Simulation summary

Crystal & Symmetry & System & experiment & Theory & Computed E_gap [eV] \\
\hline
Cs2TaNbO6 & Pmm2, No. 25 & (001)-plane biaxial strain: -1.2% & - & HSE06@PBE & 3.87 \\
rubidium hexafluoroarsenate (RbAsF6) & R-3, No. 148 & - & - & HSE06@PBE & 7.55 \\
PZT 50/50 (Pb2ZrTiO6) & R3m, No. 160 & - & - & LAK & 3.23 \\
In2GaTe2Se & Immm, No. 71 & ε_[010] = -3%, uniaxial & - & DFT (r2SCAN) & 0.00 \\
Bi2RuScO6 & R3 & - & - & DFT (PBEsol) & 0.00 \\
barium sulfide (BaS) & P6_3/mmc, No. 194 & starting from the wurtzite structure & BaS (Fm-3m): band gap = 3.81 eV (an indirect gap, at an unstated temperature) & hybrid DFT (HSE06) & 3.39 \\
NaCuO & I4/mmm, No. 139 & (001)-plane biaxial strain: -3.6% & - & RPBE & 1.24 \\
TaMoP2Cl2 & P-6m2 & at 1 GPa & - & LDA (VWN) & 0.00 \\